Calculated properties

With PBE+D3(BJ), we obtain for α-quartz silica a volume of 12.7 Å³/atom. Experimentally, it has a volume of 12.55 Å³/atom (diffraction). Calculations on beta-bismuth arsenate ((001) plane strained biaxially by +2%) with GGA-PBE yield a volume of 13.4 Å³/atom. Experimentally, unstrained BiAsO4 (I41/a) has a volume of 12.58 Å³/atom (diffraction). Calculations on 2H-WSe2 (space group P63/mmc) (at 1.5 GPa) with PBE+D3(BJ) yield a volume of 19.4 Å³/atom. As measured, WSe2 (P63/mmc) at ambient pressure has a volume of 20.26 Å³/atom (diffraction). With GGA-PBE, we obtain for trigonal SrMgCuBi2 (space group #156) a volume of 30.0 Å³/atom. With GGA-PBE, we obtain for tetragonal Co2NiIn (space group #139) ((001) plane strained biaxially by +2.4%) a volume of 13.3 Å³/atom. With GGA-PBEsol, we obtain for rhombohedral InGaAl2O6 (space group #146) a volume of 9.7 Å³/atom. Calculations on monoclinic In3BAs4 (space group #6) with DFT-LDA yield a volume of 23.5 Å³/atom. Calculations on rhombohedral Pb2MnV6O18 (space group #146) with PBE+U yield a volume of 13.3 Å³/atom. Calculations on trigonal SnGe3 (space group #156) ((0001) plane strained biaxially by +1.6%) with GGA-PBEsol yield a volume of 26.4 Å³/atom. With rigid-ion Morse (force field), we obtain for tetragonal GeSiO4 (space group #119) a volume of 9.6 Å³/atom. With PET-MAD-S 1.6 (machine-learned potential), we obtain for tetragonal Na2SrSiS4 (space group #82) a volume of 24.9 Å³/atom. Calculations on orthorhombic MgGa2GeN4 (space group #25) with PBEsol+D3 yield a volume of 11.7 Å³/atom. Calculations on rhombohedral Na2TaNbO6 (space group #146) with vdW-DF-C09 yield a volume of 11.9 Å³/atom. With DFT-LDA, we obtain for orthorhombic Pb2Zr2Se3Te3 (space group #38) a volume of 30.9 Å³/atom. Calculations on tetragonal RbSrInP2 (space group #115) with GGA-PBEsol yield a volume of 35.8 Å³/atom. With PET-OMAD-S (machine-learned potential), we obtain for monoclinic Y3Sc4N7 (space group #12) (C2/m-type order, 48% pairs of dissimilar atoms) a volume of 12.5 Å³/atom.